GW (G₀W₀@HSE06) gives β-BaZn2As2 in #139 (start: HSE06) a theoretical bandgap of 0.61 eV. When it is measured, the band gap is 0.23 eV (tetragonal ThCr2Si2-type (beta), ceramic, four-probe dc conductivity).
HSE06 predicts that IrTe2Cl in #29 has a theoretical bandgap of 1.92 eV.